Computed values

At the DFT (PBEsol) level, Bi2RuScO6 (P4/mmm) shows an average volume per atom of 13 Å³/atom. According to MACE-MPA-0+D3(BJ) (machine-learned potential), PbTi<sub>2</sub>SnO<sub>6</sub> (P4/mmm) has an average volume per atom of 12 Å³/atom. At the MACE-MPA-0 (machine-learned potential) level, Fe2Co2PtNi3 (P4mm) (-3% uniaxial strain along [001]) shows an average volume per atom of 12 Å³/atom. According to r2SCAN meta-GGA, Pt3TeO6 (R3) has an average volume per atom of 13 Å³/atom. According to PBE+D3(BJ), NbWMo2Se8 (Imm2) has an average volume per atom of 20 Å³/atom. According to DFT (PBE), Fe<sub>6</sub>Co<sub>6</sub>PtNi (P4mm) (+1% biaxial strain in the (100) plane) has an average volume per atom of 12 Å³/atom. According to DFT (PBE), NbTaC<sub>2</sub> (P4/mmm) has an average volume per atom of 11 Å³/atom. At the vdW-DF2 level, MnNiCl<sub>4</sub> (P4/nbm) shows an average volume per atom of 22 Å³/atom. At the DFT (PBEsol) level, L12 Pt<sub>3</sub>Ag (Pm-3m) shows an average volume per atom of 15 Å³/atom. Measurements on it find a volume of 14.83 Å³/atom (diffraction). According to DFT (PBEsol), LiCdC<sub>12</sub> (P6/mmm) has an average volume per atom of 12 Å³/atom. At the MACE-MPA-0+D3(BJ) (machine-learned potential) level, coloradoite (mercury telluride) (+0.8% uniaxial strain along [001]) shows an average volume per atom of 35 Å³/atom. In the lab, unstrained HgTe (F-43m) shows a volume of 33.70 Å³/atom (diffraction). At the PET-OMAD-S (machine-learned potential) level, NbSiC<sub>2</sub> (P6<sub>3</sub>mc) (P3m1 order with 50% unlike pairs) shows an average volume per atom of 12 Å³/atom. According to DFT-LDA, KGaO2 (Fd-3m) (at 5 GPa) has an average volume per atom of 17 Å³/atom. Measurements on KGaO2 (Pbca) at ambient pressure find a volume of 15.07 Å³/atom (diffraction). At the DFT (PBEsol) level, Ge<sub>3</sub>C (P3m1) shows an average volume per atom of 17 Å³/atom. At the PET-OMat-S (machine-learned potential) level, GaAlAsSb (R3m) shows an average volume per atom of 27 Å³/atom. At the DFT (PBEsol) level, GaAlS3 (R-3) shows an average volume per atom of 18 Å³/atom. At the DFT (PBEsol) level, NbMoN<sub>2</sub> (P-6m2) shows an average volume per atom of 10 Å³/atom. According to DFT (PBEsol), HfZrGa<sub>6</sub> (I4mm) has an average volume per atom of 17 Å³/atom. At the DFT (PBEsol) level, BiSb (R3m) shows an average volume per atom of 32 Å³/atom. At the PET-OMat-S (machine-learned potential) level, TiPt7Si5Ge3 (Pm) shows an average volume per atom of 16 Å³/atom. At the rigid-ion Morse (force field) level, Mg<sub>2</sub>ZrO<sub>4</sub> (Imma) shows an average volume per atom of 12 Å³/atom. According to PET-MAD-S 1.6 (machine-learned potential), ZnBiF6 (R-3) (-2.4% uniaxial strain along [0001]) (remark: doubtful: it relaxed to a cell whose proportions differ from the given one's by over 8%) has an average volume per atom of 15 Å³/atom. At the DFT-LDA level, KTlTeCl6 (P4/nmm) shows an average volume per atom of 26 Å³/atom. According to PET-OMAD-S (machine-learned potential), WTeO<sub>6</sub> (P4cc) has an average volume per atom of 14 Å³/atom. According to DFT (PBEsol), TaW (Cmmm) has an average volume per atom of 16 Å³/atom. According to r2SCAN meta-GGA, Al<sub>5</sub>InSb<sub>6</sub> (P31m) has an average volume per atom of 30 Å³/atom. According to DFT-LDA, B3 magnesium oxide has an average volume per atom of 12 Å³/atom. As measured, MgO (Fm-3m) has a volume of 9.34 Å³/atom (diffraction). At the PET-MAD-S 1.6 (machine-learned potential) level, ScAl3O6 (P-3m1) shows an average volume per atom of 10 Å³/atom. At the MACE-MPA-0 (machine-learned potential) level, FeMnCdPb (P4mm) (at 1.5 GPa) shows an average volume per atom of 18 Å³/atom. At the MACE-MPA-0 (machine-learned potential) level, Ga<sub>3</sub>AlO<sub>6</sub> (Cm) (-0.5% biaxial strain in the (100) plane) shows an average volume per atom of 10 Å³/atom. At the rev-vdW-DF2 level, MgGeO<sub>2</sub> (P4/nmm) shows an average volume per atom of 15 Å³/atom. According to DFT-LDA, hafnium titanate (I-4m2) (+1.6% biaxial strain in the (001) plane) has an average volume per atom of 12 Å³/atom.